The neutral point defect O_i in tetragonal LiYS2 (space group I4_1/amd, No. 141) (supercell of 32 atoms) was studied in GGA-PBEsol, where its calculated widest band gap in the vicinity of the Fermi level equals 1.923 eV and its calculated E_gap (HOMO-LUMO) equals 1.923 eV.

Within optB88-vdW, the neutral point defect V_Te (site 3 of 4) in monoclinic CuGa5Te8 (space group C2, No. 5) (supercell of 42 atoms) is found to have a calculated widest band gap in the vicinity of the Fermi level of 0.278 eV and a calculated E_gap (HOMO-LUMO) of 0.278 eV.

Within HSE, Pt substituting for W in hexagonal WO3 (space group P6/mmm) (11.1% Pt) is found to have a calculated widest band gap in the vicinity of the Fermi level of 0.580 eV, a calculated E_gap (HOMO-LUMO) of 0.000 eV, a net spin magnetization integrated over the cell of 2 μ_B and a largest on-site spin moment of 0.563 μ_B. In the lab, WO3 (hexagonal, P6/mmm) shows a band gap of 2.74 eV (nanostructure, UV-vis diffuse reflectance).

Within HSE, rhombohedral SrPbSe2 (space group R-3m, No. 166) is found to have a calculated widest band gap in the vicinity of the Fermi level of 2.137 eV and a calculated E_gap (HOMO-LUMO) of 2.137 eV.

Within GGA-PBEsol, rhombohedral potassium tribromide (space group R-3m, No. 166) is found to have a calculated widest band gap in the vicinity of the Fermi level of 2.011 eV and a calculated E_gap (HOMO-LUMO) of 2.011 eV.

Within GGA-PBEsol, the point defect Zr_Sn in monoclinic ordered Sn0.25Ge0.75O2 (space group P2/m, No. 10) (on 1 of 4 sublattice sites) is found to have a calculated widest band gap in the vicinity of the Fermi level of 1.412 eV and a calculated E_gap (HOMO-LUMO) of 1.412 eV.

Within r2SCAN+D3(BJ)-ATM, the point defect Ge_Ga (site 2 of 3) in orthorhombic InGa6As7 (space group Imm2, No. 44) (on 1 of 12 sublattice sites) is found to have a calculated widest band gap in the vicinity of the Fermi level of 0.426 eV and a calculated E_gap (HOMO-LUMO) of 0.000 eV.

orthorhombic ordered In0.5Al0.5P (space group Pmm2, No. 25) was studied in RS-DDH, where its calculated widest band gap in the vicinity of the Fermi level equals 2.164 eV and its calculated E_gap (HOMO-LUMO) equals 2.164 eV. As measured, In0.5Al0.5P (alloy, F-43m) has a smallest direct gap of 2.61 eV (film, 6e+17 carriers per cm³, p-type cladding layer in laser structure, photoreflectance).

The point defect Cd_Cu in monoclinic Cu2CrGaO4 (space group C2/m, No. 12) (on 1 of 8 sublattice sites) was studied in r2SCAN+rVV10, where its calculated widest band gap in the vicinity of the Fermi level equals 1.070 eV and its calculated E_gap (HOMO-LUMO) equals 0.000 eV. When CuGa0.5Cr0.5O2 (alloy, rhombohedral delafossite, R-3m) is measured, the band gap is 2.86 eV (film, 10 K, UV-Vis transmittance).

Within HSE, the neutral point defect Se_i in orthorhombic Cd4HgSSe4 (space group Imm2, No. 44) (supercell of 30 atoms) is found to have a calculated widest band gap in the vicinity of the Fermi level of 1.215 eV and a calculated E_gap (HOMO-LUMO) of 1.215 eV.

Within rev-vdW-DF2, the point defect Ti_Sb in rhombohedral BiSbSe2Te (space group R3m, No. 160) (14.3% Ti-doped) (remark: doubtful: the moment doesn't fit the electron count, so bands are partly filled on this k-mesh) is found to have a calculated widest band gap in the vicinity of the Fermi level of 0.673 eV and a calculated E_gap (HOMO-LUMO) of 0.000 eV. In experiments on undoped BiSbSe2Te (phase not stated), the band gap is 0.3 eV (single crystal, approximate, bulk gap of topological insulator).

The point defect Sc_Y (next to 6 N and 2 O) in orthorhombic YTaN2O (space group Pmc2_1, No. 26) (on 1 of 8 sublattice sites) was studied in HSE, where its calculated widest band gap in the vicinity of the Fermi level equals 2.509 eV and its calculated E_gap (HOMO-LUMO) equals 2.509 eV. As measured, undoped YTaN2O (alloy, Pnma) has a band gap of 2.1 eV (diffuse reflectance).

The neutral point defect V_Sn (site 3 of 3) in monoclinic Pb4Sn3S4Se3 (space group Cm, No. 8) (supercell of 42 atoms) was studied in r²SCAN (remark: doubtful: the cells may differ in a second way, such as a distortion that only some of them made, so their differences needn't come from the stated change), where its calculated widest band gap in the vicinity of the Fermi level equals 0.402 eV and its calculated E_gap (HOMO-LUMO) equals 0.402 eV.

Within DD-RSH-CAM+SOC, monoclinic AsOF (space group P2_1, No. 4) is found to have a calculated widest band gap in the vicinity of the Fermi level of 6.751 eV and a calculated E_gap (HOMO-LUMO) of 6.751 eV.

The point defect In_Ca in cubic pyrochlore calcium pyroniobate (on 1 of 8 sublattice sites) was studied in r²SCAN, where its calculated widest band gap in the vicinity of the Fermi level equals 2.547 eV and its calculated E_gap (HOMO-LUMO) equals 0.000 eV. When undoped Ca2Nb2O7 (phase not stated) is measured, the band gap is 4.3 eV (powder).

Within r²SCAN, the neutral point defect V_S in trigonal manganese(II) fluorosulfate (space group P-3, No. 147) (supercell of 33 atoms) (remark: doubtful) is found to have a calculated widest band gap in the vicinity of the Fermi level of 1.071 eV and a calculated E_gap (HOMO-LUMO) of 1.071 eV.

Within SCAN+rVV10, orthorhombic CaMg2MnSe4 (space group Fmmm, No. 69) is found to have a calculated widest band gap in the vicinity of the Fermi level of 1.675 eV and a calculated E_gap (HOMO-LUMO) of 1.675 eV.

Within DD-RSH-CAM, In substituting for Lu in M-type LuTaO4 (space group C2/c) (1 in 4) is found to have a calculated widest band gap in the vicinity of the Fermi level of 6.392 eV and a calculated E_gap (HOMO-LUMO) of 6.392 eV.

Within HSE, trigonal W2Mo2STe7 (space group P3m1, No. 156) is found to have a calculated widest band gap in the vicinity of the Fermi level of 0.508 eV and a calculated E_gap (HOMO-LUMO) of 0.508 eV.

The point defect Ge_B (site 1 of 2) in β-zinc tetraborate (on 1 of 16 sublattice sites) was studied in DD-RSH-CAM, where its calculated widest band gap in the vicinity of the Fermi level equals 4.169 eV, its calculated E_gap (HOMO-LUMO) equals 3.749 eV, its net spin magnetization integrated over the cell equals 1 μ_B and its largest on-site spin moment equals 0.395 μ_B.

Zn8Se3Te5 (space group P3m1) was studied in r2SCAN+rVV10, where its calculated widest band gap in the vicinity of the Fermi level equals 0.997 eV and its calculated E_gap (HOMO-LUMO) equals 0.997 eV.

Within HSEsol, SnPtO4 (space group I41md) is found to have a calculated widest band gap in the vicinity of the Fermi level of 2.518 eV and a calculated E_gap (HOMO-LUMO) of 2.518 eV.

Within HSE06+D3(BJ), triclinic H6CdI2C2N2O2 (space group P-1, No. 2) is found to have a calculated widest band gap in the vicinity of the Fermi level of 4.026 eV and a calculated E_gap (HOMO-LUMO) of 4.026 eV.

The point defect Sb_Ge in alpha-germanium monosulfide (on 1 of 16 sublattice sites) was studied in HSE, where its calculated widest band gap in the vicinity of the Fermi level equals 1.036 eV and its calculated E_gap (HOMO-LUMO) equals 0.000 eV. Experiment gives undoped GeS (Pnma) a band gap of 1.65 eV.

Within PBEsol+SOC, the neutral point defect N_i in monoclinic Li3H3N2 (space group Pm, No. 6) (supercell of 32 atoms) is found to have a calculated widest band gap in the vicinity of the Fermi level of 0.690 eV and a calculated E_gap (HOMO-LUMO) of 0.690 eV.

Within TASK, trigonal Pb6S2Se3Te (space group P3m1, No. 156) is found to have a calculated widest band gap in the vicinity of the Fermi level of 1.447 eV and a calculated E_gap (HOMO-LUMO) of 1.447 eV.

triclinic tellurium tetraiodide (space group P-1, No. 2) was studied in DD-RSH-CAM, where its calculated widest band gap in the vicinity of the Fermi level equals 1.895 eV and its calculated E_gap (HOMO-LUMO) equals 1.895 eV.

Within rev-vdW-DF2, K2NiF4-type dicalcium silicate is found to have a calculated widest band gap in the vicinity of the Fermi level of 4.347 eV and a calculated E_gap (HOMO-LUMO) of 4.347 eV.

Within HSE, ilmenite nickel titanate (space group R-3, No. 148) (remark: not the ground state) is found to have a calculated widest band gap in the vicinity of the Fermi level of 4.070 eV, a calculated E_gap (HOMO-LUMO) of 4.070 eV and a largest on-site spin moment of 1.740 μ_B. As measured, it has an ordered moment of 2.3 μB (for Ni, neutron diffraction).

tetragonal Ge3Si4 (space group I-4m2, No. 119) was studied in r²SCAN, where its calculated widest band gap in the vicinity of the Fermi level equals 0.660 eV and its calculated E_gap (HOMO-LUMO) equals 0.660 eV.

TiSn3S8 (space group R-3m) was studied in r2SCAN+rVV10, where its calculated widest band gap in the vicinity of the Fermi level equals 0.844 eV and its calculated E_gap (HOMO-LUMO) equals 0.844 eV.

The neutral point defect Al_Cr (site 2 of 2) in rhombohedral ScCr2AlS6 (space group R3, No. 146) (supercell of 30 atoms) was studied in evGW0@r2SCAN, where its calculated widest band gap in the vicinity of the Fermi level equals 2.509 eV and its calculated E_gap (HOMO-LUMO) equals 2.509 eV.